Computed values

When magnesium orthosilicate (Mg$_2$SiO$_4$) [P$\bar{3}$m1] ((0001) biaxial strain, ε = -1.6%) is calculated with MS2, the V/N is 10.1 Å^3/atom. In the lab, unstrained Mg2SiO4 (Pnma) shows a volume of 10.37 Å³/atom (295 K, diffraction).
When monoclinic aluminum niobate ([010] axis strained uniaxially by +0.8%) is calculated with PBEsol, the V/N is 11.8 Å^3/atom.
When ScAuHg [P4/mmm] is calculated with PBEsol, the V/N is 19.2 Å^3/atom.
We ran PBEsol on Ca2Au4GaGe3 [P-4m2] and found that its V/N is 20.2 Å^3/atom.
When Sr3PtIn3Sn2 [P-62m] (-0.5% uniaxial strain along [0001]) is calculated with r²SCAN, the V/N is 27.8 Å^3/atom.
When NbZrInC [P-3m1] is calculated with PBEsol, the V/N is 16.6 Å^3/atom.
We ran HSE06 on Cd2Ti2SnO8 [C2/m] and found that its V/N is 12.6 Å^3/atom.
We ran PBEsol on CrRh5 [P4/mmm] (+2.4% uniaxial strain along [100]) and found that its V/N is 13.3 Å^3/atom.
When PbBeZn$_2$Te$_4$ [P3m1] is calculated with HSE06, the V/N is 30.7 Å^3/atom.
When Nb$_2$Cr$_3$Fe [R$\bar{3}$m] is calculated with MACE-MPA-0 (machine-learned potential), the V/N is 13.9 Å^3/atom.
We ran TM on MgMn$_2$B$_2$ [I4/mmm] and found that its V/N is 9.8 Å^3/atom.
We ran MACE-MPA-0 (machine-learned potential) on copper aluminate (CuAl$_2$O$_4$) [Fd$\bar{3}$m] ([111] axis strained uniaxially by -0.5%) and found that its V/N is 9.7 Å^3/atom. Measurements on unstrained CuAl2O4 (Fd-3m) find a volume of 9.33 Å³/atom (diffraction).